rock-salt PbTe [Fm-3m], (001) in-plane biaxial strain of +2.25% by GGA-PBEsol => V/N 34.9 A^3/atom [experimental value: unstrained PbTe (Fm-3m): volume 33.90 Å³/atom (diffraction)]
stishovite (SiO2) [P42/mnm], at 2 GPa by LDA => V/N 7.7 A^3/atom [experimental value: SiO2 (P42/mnm) at ambient pressure: volume 7.77 Å³/atom (diffraction)]
Sc2BC2 [I4/mmm] by PET-OMAD-S (machine-learned potential) => V/N 11.5 A^3/atom
CrB-type CaSi by GGA-PBE => V/N 23.7 A^3/atom [experimental value: volume 24.22 Å³/atom (diffraction)]
2H-SiC [P63mc], -1.2% uniaxial strain along [0001] by GFN1-xTB (tight binding) => V/N 11.2 A^3/atom [experimental value: unstrained SiC (P63mc): volume 10.34 Å³/atom (diffraction)]
Rb [Im-3m], (001) in-plane biaxial strain of -0.8% by GGA-PBEsol (remark: doubtful: the k-mesh, or the interpolation on it, may be too coarse) => V/N 86.9 A^3/atom [experimental value: unstrained Rb (Im-3m): volume 88.23 Å³/atom (77 K, diffraction)]
LaCu2 [P6/mmm], at 5 GPa by r²SCAN => V/N 19.3 A^3/atom [experimental value: LaCu2 (P6/mmm) at ambient pressure: volume 20.76 Å³/atom (diffraction)]
delta-NbN by GGA-PBEsol => V/N 10.5 A^3/atom [experimental value: volume 10.47 Å³/atom (diffraction)]
ε-Ti2N [P4_2/mnm], uniaxial strain ε = +2.4% along [110] by GGA-PBEsol => V/N 12.2 A^3/atom [experimental value: unstrained Ti2N (P42/mnm): volume 12.37 Å³/atom (diffraction)]
rock-salt AgBr, at 4 GPa by GGA-PBEsol => V/N 21.4 A^3/atom [experimental value: AgBr (Fm-3m) at ambient pressure: volume 24.04 Å³/atom (diffraction)]
B2AsSb [P-4m2] by r²SCAN => V/N 15.9 A^3/atom
NiCu3 [Pm-3m] by GGA-PBE => V/N 11.6 A^3/atom
Nb2BAs [P63/mmc] by GGA-PBE => V/N 15.0 A^3/atom
EuGe2-type CaSi2 by GGA-PBEsol => V/N 20.8 A^3/atom [experimental value: volume 22.25 Å³/atom (diffraction)]
tetragonal ZrO2, uniaxial strain ε = +3% along [110] by PET-OMat-S (machine-learned potential) => V/N 11.8 A^3/atom [experimental value: unstrained ZrO2 (P42/nmc): volume 11.16 Å³/atom (diffraction)]
Nb4CN3 [P4/mmm] by WC => V/N 10.7 A^3/atom